[PBEsol] SrPd2Ga (space group Pmmn): atomic volume = 21.4 Å³/atom
[SevenNet-0 (machine-learned potential)] BiGaO3 (space group Pnma): atomic volume = 12.1 Å³/atom
[PBEsol] ZnCd3Ta2N6 (space group C2/m): atomic volume = 12.1 Å³/atom
[LDA] Co2Cu2In2BiSb (space group Pm): atomic volume = 16.4 Å³/atom
[r2SCAN] Sc2Mn2FeCo3C2 (space group Fmmm) (remark: doubtful): atomic volume = 11.5 Å³/atom
[r2SCAN] GaAl3BAs5 (space group Imm2): atomic volume = 21.0 Å³/atom
[r2SCAN+rVV10] InNbO3 (space group R-3): atomic volume = 16.8 Å³/atom
[HSE06] Ba2SiGeN4 (space group I-4): atomic volume = 15.0 Å³/atom
[OFR2] MnP-type NiSi (space group Pnma): atomic volume = 11.9 Å³/atom; vs measured: volume = 12.15 Å³/atom (diffraction)
[r2SCAN] FrCuAs (space group C2/m): atomic volume = 32.6 Å³/atom
[PBEsol] IrCo4Al5 (space group P4/mmm): atomic volume = 11.7 Å³/atom
[r2SCAN] BaSr3Au4Sn2 (space group C2): atomic volume = 28.3 Å³/atom